{"compound": "silicon-II", "method": "PBEsol", "lattice constant a [Å]": 4.800, "lattice constant c [Å]": 2.603}
{"compound": "Cs3RbCl4", "space_group": "Im-3m", "method": "MACE-MPA-0 (machine-learned potential)", "shear modulus (Hill average) [GPa]": 8.64, "Young's modulus (Hill average) [GPa]": 22.18, "highest zone-centre vibration of the computed cell [cm⁻¹]": 119.5, "energy of mixing from RbCl and CsCl in the Pm-3m structure [meV/atom]": 6.110, "Poisson's ratio (Hill average)": 0.284, "longitudinal speed of sound in a polycrystal [km/s]": 2.813}
{"compound": "NaLiS2", "space_group": "C2/m", "system": "(0 1 0)-oriented surface, 4.6 Å film", "method": "PBEsol", "electron affinity [eV]": 3.39}
{"compound": "Mg2GeSiN4", "space_group": "Pc", "system": "C-for-N substitution (site 4 of 4), 1 in 16", "method": "PBE", "calculated widest gap near the Fermi level [eV]": 2.249, "calculated gap between filled and empty levels [eV]": 0.886}
{"compound": "RhAl3", "space_group": "P4/mmm", "method": "PBEsol", "density of states within about 0.2 eV of the Fermi level [states/eV per atom]": 0.386, "mean Fermi velocity [10⁵ m/s]": 7.212}
{"compound": "Mg3AlSi8", "space_group": "R-3m", "method": "PBEsol", "highest zone-centre vibration of the computed cell [cm⁻¹]": 442.1}
{"compound": "Sn9Si3O16", "space_group": "C222", "system": "neutral H interstitial, 28-atom cell", "method": "PBE", "remark": "doubtful", "net spin moment of the cell [μB]": 0.498, "largest spin moment on one atom [μB]": 0.094}
{"compound": "3R-WS2", "space_group": "R3m", "system": "sheet, 3 layers", "method": "revTPSS", "hole mass (harmonic mean over directions) [m_e]": 0.767}
{"compound": "WSiC2", "space_group": "P3m1", "system": "neutral Si on the C site (next to 1 Si and 3 W), 32-atom cell, from the pure elements", "method": "PET-OMat-S (machine-learned potential)", "formation energy [eV]": 1.29}
{"compound": "BN", "space_group": "P-6m2", "system": "sheet, 2 layers", "method": "LDA (VWN)", "calculated smallest direct gap [eV]": 4.402, "expt.": "BN (hexagonal layered, P63/mmc): smallest direct gap = 6.36 eV (film, 300 K, photocurrent excitation spectroscopy)"}
{"compound": "MgZn4S5", "system": "thin (11-20)-oriented layer, about 8 Å thick (on the ordered crystal's own axes), with Te for the outermost S", "method": "revPBE", "calculated smallest direct gap [eV]": 2.396}
{"compound": "Ti2ZrCN2", "space_group": "I4/mmm", "method": "PET-OMAD-S (machine-learned potential)", "formation energy [eV/atom]": -1.55}
{"compound": "In5As2Sb3", "space_group": "I-4m2", "system": "(1 0 0)-oriented surface, 9.2 Å film", "method": "PBE", "calculated smallest direct gap [eV]": 0.564, "expt.": "bulk InAs0.4Sb0.6 (alloy, F-43m): optical gap = 0.1 eV (298 K, approximate composition of gap minimum; may be raised by Moss-Burstein shift, optical absorption)"}
{"compound": "Fe3Pt", "system": "(111) film, about 9 Å thick, with Ni for the outermost Fe", "method": "PBE", "mean distance to the nearest neighbour [Å]": 2.524, "height between the outermost atoms [Å]": 6.393, "distance from a replaced site to the nearest atom of the rest of the film [Å]": 2.499}
{"compound": "Co2NiSi6", "space_group": "P-3m1", "method": "PBE", "lattice constant a [Å]": 3.791, "lattice constant c [Å]": 9.349, "density [g/cm³]": 4.925, "mean distance to the nearest neighbour [Å]": 2.304, "shortest distance between two atoms [Å]": 2.285}
{"compound": "InAlPSb", "space_group": "P3m1", "system": "(11-20)-oriented surface, 6.4 Å film", "method": "PBE", "ionization energy [eV]": 4.92}
{"compound": "PdNiGe", "space_group": "P4/nmm", "system": "(1 0 0)-oriented surface, 9.1 Å film", "method": "RPBE", "work function [eV]": 4.29}
{"compound": "rhodochrosite (MnCO3)", "space_group": "R-3c", "system": "neutral C vacancy, 40-atom cell, from the pure elements", "method": "r2SCAN", "remark": "doubtful", "formation energy [eV]": 5.22}
{"compound": "CaZn2Sb2", "space_group": "P-3m1", "system": "neutral Ca vacancy, 30-atom cell, from the pure elements", "method": "MACE-MPA-0 (machine-learned potential)", "formation energy [eV]": 2.71}
{"compound": "PbAl2SnO6", "space_group": "R3", "system": "neutral Al vacancy (site 2 of 2), 40-atom cell, from the pure elements", "method": "PET-OMat-S (machine-learned potential)", "formation energy [eV]": 6.76}
{"compound": "Sn3Ge3N8", "space_group": "Pm", "system": "neutral Sn-on-Ge antisite (site 3 of 3), 28-atom cell", "method": "PBEsol", "mean outward shift of the defect site's first shell of neighbours [Å]": 0.141, "largest shift of a host atom [Å]": 0.260}
{"compound": "Sr3MgIrO6", "space_group": "R-3c", "method": "HSE06", "net magnetic moment [μB/atom]": 0.09}
{"compound": "NaLiH2", "space_group": "P4/mmm", "method": "PBEsol", "highest zone-centre vibration of the computed cell [cm⁻¹]": 1012, "energy of mixing from LiH and NaH in the Fm-3m structure [meV/atom]": 65.34}
{"compound": "WO3", "space_group": "Pm-3m", "system": "N substituting for O, 1 in 24", "method": "PBE", "substitution energy [eV]": 4.71}
{"compound": "Hf3Zr2S10", "space_group": "C2/m", "system": "isolated sheet, 1 layer", "method": "r2SCAN+D3(BJ)", "formation energy [eV/atom]": -1.80}
{"compound": "rutile VO2", "space_group": "P42/mnm", "system": "(100) surface, 4.5 Å film", "method": "LDA", "surface energy [J/m2]": 1.24}
{"compound": "ZnCd3Te2Se2", "space_group": "Fmm2", "method": "r2SCAN", "longitudinal speed of sound in a polycrystal [km/s]": 3.546, "transverse speed of sound in a polycrystal [km/s]": 1.739, "elastic Debye temperature [K]": 186.7}
{"compound": "AlIn3Sb4", "space_group": "P-43m", "method": "B3LYP", "calculated band gap [eV]": 1.49}
{"compound": "TiMo3CN", "space_group": "Imm2", "system": "(1 0 0)-oriented surface, 8.5 Å film", "method": "LDA", "remark": "doubtful: it includes the strain energy of another functional's geometry", "surface energy [J/m2]": 2.63}
{"compound": "Sr2PbO4-type cadmium orthostannate", "system": "(0 1 0)-oriented surface, 9.9 Å film", "method": "PET-OMAD-S (machine-learned potential)", "surface energy [J/m2]": 0.89}
{"compound": "corundum-type In2O3", "space_group": "R-3c", "system": "(0001) surface, 9.7 Å film", "method": "HSE06@PBE", "calculated band gap [eV]": 2.81, "expt.": "bulk In2O3 (corundum (α), R-3c): optical gap = 3.7 eV"}
{"compound": "HfZrGe2O8", "space_group": "I-4", "method": "PBE", "remark": "doubtful", "hole mass (harmonic mean over directions) [m_e]": 1.471}